{"compound": "cubic BiLi3", "system": "+2.4% (001) biaxial strain", "method": "PBE+D3(BJ)", "volume [Å³/atom]": 17.7}
{"compound": "Fe", "space_group": "I4/mmm, no. 139", "system": "uniaxial strain ε = -1.6% along [100]", "experimental value": "unstrained Fe (Im-3m): volume = 11.78 Å³/atom (diffraction)", "method": "SevenNet-0 (machine-learned potential)", "volume [Å³/atom]": 10.5}
{"compound": "LaNiSi", "space_group": "I4_1md, no. 109", "method": "DFT-LDA", "volume [Å³/atom]": 19.2}
{"compound": "calcite-type BInO3", "system": "-1.5% (10-10) biaxial strain", "experimental value": "unstrained BInO3 (R-3c): volume = 10.36 Å³/atom (296 K, diffraction)", "method": "GGA-PBEsol", "volume [Å³/atom]": 10.3}
{"compound": "AsCdClMg", "space_group": "P3m1, no. 156", "method": "GGA-PBEsol", "volume [Å³/atom]": 27.6}
{"compound": "Ir2Pd", "space_group": "I4/mmm, no. 139", "system": "uniaxial strain ε = -2% along [001]", "method": "PET-OMAD-S (machine-learned potential)", "volume [Å³/atom]": 14.1}
{"compound": "RuSi2", "space_group": "Fm-3m", "method": "GGA-PBE", "volume [Å³/atom]": 15.3}
{"compound": "O6PbRu2Sr", "space_group": "Fm-3m, no. 225", "method": "GGA-PBEsol", "volume [Å³/atom]": 12.0}
{"compound": "CoMnSbO6", "space_group": "P42nm", "method": "PBE+U", "volume [Å³/atom]": 10.7}
{"compound": "AgGaSSe", "space_group": "Pc, no. 7", "system": "P1 ordered phase, 50% dissimilar pairs", "method": "PET-OMAD-S (machine-learned potential)", "volume [Å³/atom]": 22.6}
{"compound": "CuC5N3H4S", "space_group": "P2_1, no. 4", "system": "4 GPa", "method": "PBE+D3(BJ)", "volume [Å³/atom]": 9.8}
{"compound": "CdZn3", "space_group": "I4/mmm, no. 139", "method": "PET-OMat-S (machine-learned potential)", "volume [Å³/atom]": 17.2}